Calculated properties

Calculations on Ti5CuNi2 (space group P42/mmc) with MACE-MPA-0 (machine-learned potential) yield a Hill shear modulus of 37.21 GPa, a Hill-averaged Young's modulus of 101.7 GPa, a highest phonon frequency at q = 0 for the cell used in the calculation of 251.2 cm^-1, an energy per atom referenced to the I4/mmm atomic arrangement of 0.743 meV/atom, a Hill-averaged Poisson ratio of 0.367 and a polycrystalline P-wave velocity of 5.412 km/s. With PET-OMat-S (machine-learned potential), we obtain for rhombohedral TiZrNbN₂ (space group #160) a Hill shear modulus of 97.05 GPa, a Hill-averaged Young's modulus of 252.7 GPa, an elastic tensor component C11 of 364.4 GPa, an elastic tensor component C12 of 118.8 GPa, an elastic tensor component C13 of 149.2 GPa and an elastic tensor component C33 of 350.2 GPa. Calculations on tetragonal BaSe₂S (space group #113) with MACE-MPA-0 (machine-learned potential) yield a Hill shear modulus of 9.16 GPa, a Hill-averaged Young's modulus of 24.89 GPa, an elastic tensor component C11 of 34.56 GPa, an elastic tensor component C12 of 30.18 GPa, an elastic tensor component C13 of 21.35 GPa and an elastic tensor component C33 of 49.28 GPa. With r2SCAN, we obtain for tetragonal SnSi₇ (space group #115) a Hill shear modulus of 60.30 GPa, a Hill-averaged Young's modulus of 147.1 GPa, an elastic tensor component C11 of 176.3 GPa, an elastic tensor component C12 of 29.58 GPa and an elastic tensor component C13 of 56.44 GPa. With PET-OMAD-S (machine-learned potential), we obtain for In2Al5P7 (space group R3m) a Hill shear modulus of 37.04 GPa, a Hill-averaged Young's modulus of 95.77 GPa, an elastic tensor component C11 of 133.3 GPa, an elastic tensor component C12 of 52.34 GPa, an elastic tensor component C13 of 43.90 GPa and an elastic tensor component C33 of 146.5 GPa. With AM05, we obtain for hexagonal RbCoO₂ (space group #194) a Hill shear modulus of 80.68 GPa, a Hill-averaged Young's modulus of 202.6 GPa, an elastic tensor component C11 of 268.3 GPa, an elastic tensor component C12 of 92.06 GPa and an elastic tensor component C13 of 66.53 GPa. With PET-OMat-S+D3(BJ) (machine-learned potential), we obtain for triclinic CoGa₂SSe₃ (space group #1) (remark: not the ground state) a Hill shear modulus of 24.51 GPa, a Hill-averaged Young's modulus of 63.04 GPa, a Hill-averaged Poisson ratio of 0.286, a polycrystalline P-wave velocity of 4.080 km/s, a transverse sound velocity v_t of the polycrystalline aggregate of 2.235 km/s and a Debye temperature derived from elastic moduli of 262.4 K. With MACE-MPA-0 (machine-learned potential), we obtain for trigonal WTeO₆ (space group #147) a Hill shear modulus of 88.26 GPa, a Hill-averaged Young's modulus of 189.0 GPa, a highest phonon frequency at q = 0 for the cell used in the calculation of 990.6 cm^-1, an energy per atom referenced to the R-3 atomic arrangement of -7.030 meV/atom, a Hill-averaged Poisson ratio of 0.071 and a polycrystalline P-wave velocity of 5.381 km/s. Calculations on hexagonal HfAuGa (space group #189) with MACE-MPA-0 (machine-learned potential) yield a Hill shear modulus of 45.50 GPa, a Hill-averaged Young's modulus of 123.1 GPa, an elastic tensor component C11 of 204.2 GPa, an elastic tensor component C12 of 108.5 GPa, an elastic tensor component C13 of 121.8 GPa and an elastic tensor component C33 of 152.9 GPa. With PET-OMat-S (machine-learned potential), we obtain for tetragonal Fe₄CoNi₃ (space group #123) a Hill shear modulus of 70.75 GPa, a Hill-averaged Young's modulus of 184.8 GPa, an elastic tensor component C11 of 294.7 GPa, an elastic tensor component C12 of 36.06 GPa, an elastic tensor component C13 of 133.7 GPa and an elastic tensor component C33 of 242.6 GPa. Calculations on trigonal SrMnWO₆ (space group #149) with SevenNet-l3i5 (machine-learned potential) yield a Hill shear modulus of 39.77 GPa, a Hill-averaged Young's modulus of 104.2 GPa, an elastic tensor component C11 of 194.5 GPa, an elastic tensor component C12 of 92.87 GPa, an elastic tensor component C13 of 51.46 GPa and an elastic tensor component C33 of 102.6 GPa. Calculations on zinc-blende MgSe (space group F-43m) with PET-MAD-S 1.6 (machine-learned potential) yield a Hill shear modulus of 17.41 GPa, a Hill-averaged Young's modulus of 46.50 GPa, an elastic tensor component C11 of 60.38 GPa, an elastic tensor component C12 of 40.48 GPa, an elastic tensor component C44 of 25.31 GPa and a Hill-averaged Poisson ratio of 0.336. Calculations on orthorhombic La₃Ag₂NiGa₂Sn (space group #44) with MACE-MPA-0 (machine-learned potential) yield a Hill shear modulus of 25.01 GPa, a Hill-averaged Young's modulus of 65.51 GPa, a highest phonon frequency at q = 0 for the cell used in the calculation of 168.6 cm^-1, an energy per atom referenced to the Amm2 atomic arrangement of 1.073 meV/atom, a Hill-averaged Poisson ratio of 0.309 and a polycrystalline P-wave velocity of 3.490 km/s. With EAM (force field), we obtain for rhombohedral Co₃Pt₂Fe₃ (space group #166) a Hill shear modulus of 83.01 GPa, a Hill-averaged Young's modulus of 224.1 GPa, an elastic tensor component C11 of 395.1 GPa, an elastic tensor component C12 of 190.8 GPa, an elastic tensor component C13 of 159.5 GPa and an elastic tensor component C33 of 424.4 GPa. With PBEsol, we obtain for tetragonal Li₃NbO₄ (lithium orthoniobate) (space group #121) (on the lattice of Li3VO4) a Hill shear modulus of 30.12 GPa, a Hill-averaged Young's modulus of 81.02 GPa, an elastic tensor component C11 of 108.6 GPa, an elastic tensor component C12 of 77.91 GPa and an elastic tensor component C13 of 78.07 GPa. Calculations on tetragonal HfZr₄Zn₅ (space group #123) with PET-OMat-S (machine-learned potential) yield a Hill shear modulus of 39.00 GPa, a Hill-averaged Young's modulus of 104.2 GPa, an elastic tensor component C11 of 128.8 GPa, an elastic tensor component C12 of 95.05 GPa, an elastic tensor component C13 of 95.11 GPa and an elastic tensor component C33 of 129.2 GPa. With PBEsol, we obtain for NaSbTe2 (space group C2/c) a Hill shear modulus of 12.44 GPa, a Hill-averaged Young's modulus of 31.27 GPa, a Hill-averaged Poisson ratio of 0.257, a polycrystalline P-wave velocity of 2.656 km/s, a transverse sound velocity v_t of the polycrystalline aggregate of 1.520 km/s and a Debye temperature derived from elastic moduli of 160.3 K. With PBEsol, we obtain for cubic NiTe₂ (nickel ditelluride) (space group #205) a Hill shear modulus of 40.83 GPa, a Hill-averaged Young's modulus of 107.0 GPa, an elastic tensor component C11 of 155.0 GPa, an elastic tensor component C12 of 62.97 GPa, an elastic tensor component C44 of 37.71 GPa and a Hill-averaged Poisson ratio of 0.310. With PET-OMat-S (machine-learned potential), we obtain for tetragonal FeIrNi₆ (space group #123) a Hill shear modulus of 88.33 GPa, a Hill-averaged Young's modulus of 230.1 GPa, an elastic tensor component C11 of 343.6 GPa, an elastic tensor component C12 of 88.81 GPa, an elastic tensor component C13 of 155.9 GPa and an elastic tensor component C33 of 258.1 GPa. With PET-MAD-S 1.6+D3(BJ) (machine-learned potential), we obtain for GaVO4 (space group I41/amd) a Hill shear modulus of 54.31 GPa, a Hill-averaged Young's modulus of 149.3 GPa, an elastic tensor component C11 of 305.7 GPa, an elastic tensor component C12 of 105.6 GPa, an elastic tensor component C13 of 184.3 GPa and an elastic tensor component C33 of 226.7 GPa. Calculations on orthorhombic Cs₃KPd₂H₄ (space group #38) (on the lattice of Cs3RbPd2H4) with PET-MAD-S 1.6+D3(BJ) (machine-learned potential) yield a Hill shear modulus of 6.40 GPa, a Hill-averaged Young's modulus of 16.78 GPa, a Hill-averaged Poisson ratio of 0.310, a polycrystalline P-wave velocity of 2.307 km/s, a transverse sound velocity v_t of the polycrystalline aggregate of 1.211 km/s and a Debye temperature derived from elastic moduli of 138.1 K. Calculations on tetragonal WMn₄ (space group #87) with MACE-MPA-0 (machine-learned potential) (remark: doubtful: it relaxed to a cell whose proportions differ from the given one's by over 8%) yield a Hill shear modulus of 59.82 GPa, a Hill-averaged Young's modulus of 156.7 GPa, an elastic tensor component C11 of 232.7 GPa, an elastic tensor component C12 of 82.25 GPa, an elastic tensor component C13 of 115.7 GPa and an elastic tensor component C33 of 153.7 GPa. Calculations on orthorhombic Y₂ReRu₂ (space group #71) with MACE-MPA-0 (machine-learned potential) yield a Hill shear modulus of 47.61 GPa, a Hill-averaged Young's modulus of 127.7 GPa, a Hill-averaged Poisson ratio of 0.341, a polycrystalline P-wave velocity of 4.661 km/s, a transverse sound velocity v_t of the polycrystalline aggregate of 2.289 km/s and a Debye temperature derived from elastic moduli of 278.8 K. With MACE-MPA-0 (machine-learned potential), we obtain for orthorhombic Sn₂Si₄C₃Ge₃ (space group #25) a Hill shear modulus of 40.89 GPa, a Hill-averaged Young's modulus of 107.6 GPa, a Hill-averaged Poisson ratio of 0.316, a Vickers hardness (empirical model) of 6.174 GPa, a polycrystalline P-wave velocity of 5.667 km/s and a transverse sound velocity v_t of the polycrystalline aggregate of 2.939 km/s. With EAM (force field), we obtain for orthorhombic Fe₃PtPdNi₇ (space group #69) (Fmmm order with 100% unlike pairs) a Hill shear modulus of 59.98 GPa, a Hill-averaged Young's modulus of 160.8 GPa, a highest phonon frequency at q = 0 for the cell used in the calculation of 304.4 cm^-1, an energy per atom referenced to the Pmm2 atomic arrangement of 5.436 meV/atom, a Hill-averaged Poisson ratio of 0.341 and a polycrystalline P-wave velocity of 4.863 km/s. With PET-OMAD-S (machine-learned potential), we obtain for ZrTiAs2Se2 (space group C2/m) a Hill shear modulus of 62.34 GPa, a Hill-averaged Young's modulus of 153.2 GPa, a highest phonon frequency at q = 0 for the cell used in the calculation of 283.7 cm^-1, an energy per atom referenced to the Imm2 atomic arrangement of 1.020 meV/atom, a Hill-averaged Poisson ratio of 0.229 and a polycrystalline P-wave velocity of 5.182 km/s. With r2SCAN, we obtain for hexagonal NbB₂ (niobium diboride) (space group #194) (remark: doubtful) a Hill shear modulus of 228.8 GPa, an elastic tensor component C12 of 115.2 GPa, a Hill-averaged Poisson ratio of 0.174, a polycrystalline P-wave velocity of 9.501 km/s, a transverse sound velocity v_t of the polycrystalline aggregate of 5.968 km/s and a Debye temperature derived from elastic moduli of 912.0 K. When NbB2 (P6/mmm) is measured, the Debye temperature is 846 K (polycrystal, calorimetric, low-temperature specific heat). With PET-OMAD-S (machine-learned potential), we obtain for orthorhombic Hf₃Ga₃Al₂ (space group #47) (on the lattice of Ti3Ga3Al2) a Hill shear modulus of 91.74 GPa, a Hill-averaged Young's modulus of 234.7 GPa, a Hill-averaged Poisson ratio of 0.279, a polycrystalline P-wave velocity of 5.258 km/s, a transverse sound velocity v_t of the polycrystalline aggregate of 2.910 km/s and a Debye temperature derived from elastic moduli of 388.8 K. Calculations on tetragonal Ga₂SbBi (space group #115) with PBEsol yield a Hill shear modulus of 24.57 GPa, a Hill-averaged Young's modulus of 62.68 GPa, an elastic tensor component C11 of 83.13 GPa, an elastic tensor component C12 of 21.64 GPa, an elastic tensor component C13 of 34.81 GPa and an elastic tensor component C33 of 69.57 GPa. With PET-OMAD-S (machine-learned potential), we obtain for hexagonal SrIn (space group #194) a Hill shear modulus of 12.07 GPa, a Hill-averaged Young's modulus of 30.28 GPa, a structural energy difference relative to the R-3m form of 62.66 meV/atom, a Hill-averaged Poisson ratio of 0.255, a polycrystalline P-wave velocity of 2.942 km/s and a transverse sound velocity v_t of the polycrystalline aggregate of 1.687 km/s. With PET-OMat-S (machine-learned potential), we obtain for tetragonal Y₂ZnAl (space group #123) a Hill shear modulus of 33.60 GPa, a Hill-averaged Young's modulus of 84.89 GPa, an elastic tensor component C11 of 81.19 GPa, an elastic tensor component C12 of 47.27 GPa, an elastic tensor component C13 of 50.65 GPa and an elastic tensor component C33 of 78.03 GPa. Calculations on rhombohedral CdSn₂As₂ (space group #166) with PET-MAD-S 1.6 (machine-learned potential) yield a Hill shear modulus of 15.19 GPa, a Hill-averaged Young's modulus of 41.33 GPa, an elastic tensor component C11 of 88.35 GPa, an elastic tensor component C12 of 35.30 GPa, an elastic tensor component C13 of 33.62 GPa and an elastic tensor component C33 of 67.11 GPa.